HfTiIr2 (space group Pmma), 2 + 2 superlattice | DFT-r2SCAN | N(E) within ~0.4 eV of EF 0.758 states/eV per atom
Pd₅Ru (space group Cmmm) | revTPSS | computed band gap Eg 0.0 eV
ScCo₂AlGa (space group Cmmm), (1+1) SL | DFT-r2SCAN | cell volume per atom 15 Å³ per atom
Ru₂Ni₄Al₂C (space group P4/mmm) | DFT-r2SCAN | cell volume per atom 12 Å³ per atom
Hf₆FeSe₂ (space group P6̄2m) | r2SCAN+rVV10 | cell volume per atom 18 Å³ per atom
AgGaSeS (space group P-4m2), 2 + 2 superlattice | SevenNet-0+D3(BJ) (machine-learned potential) | formation energy per atom -0.5 eV/atom
Cu₃In (space group Pmmn) | DFT-PBEsol | formation energy per atom 0.0 eV/atom
NiCu₃ (space group I4/mmm) | DFT-r2SCAN | D_calc 9.277 g/cm^3 | average distance from each atom to its closest neighbor 2.498 angstrom | a-axis lattice constant 3.574 angstrom | length of lattice vector c 13.97 angstrom | average distance from Ni to its 12 nearest neighbors 2.508 angstrom
Co₄Fe₂AlGa (space group P4/mmm), (1+1) SL | DFT-r2SCAN | formation energy per atom -0.3 eV/atom
GdLuO₃ (space group P3̄m1), (2+2) SL | MACE-MPA-0 (machine-learned potential) | G_VRH 40.42 GPa | E_VRH 111.6 GPa | c11 255.6 GPa | c12 155.3 GPa | c13 103.2 GPa | c33 195.9 GPa
TaNb2Si2 (space group P4/mbm) | DFT-PBEsol | cell volume per atom 16 Å³ per atom
BaSrMg₆Ag₄ (space group Pmmm), (1+1) SL | WC | N(E) within ~0.4 eV of EF 0.544 states/eV per atom
Co2HfSiGe (space group I4mm), 1 + 1 superlattice | DFT-PBEsol | cell volume per atom 13 Å³ per atom
Sc₄Mn₂Fe₂Si₃Ge (space group Pm), (4+4) SL | DFT-HSE06 | N(E) within ~0.4 eV of EF 0.370 states/eV per atom | spin polarisation in the vicinity of the Fermi level -42.28 % | largest on-site spin moment 4.018 μ_B
Cu₃FeSe₂S₂ (space group P4̄2m), (2+2) SL | DFT-r2SCAN | νH 0.278 | polycrystalline longitudinal elastic wave velocity vl 3.666 km/s | polycrystalline transverse sound velocity 2.034 km/s | ΘD (elastic) 248.7 K
Ti3Al (space group P63/mmc) | SCAN (remark: doubtful: it includes the strain energy of another functional's geometry) | formation energy per atom -0.3 eV/atom; vs experiment: formation enthalpy -96 kJ/mol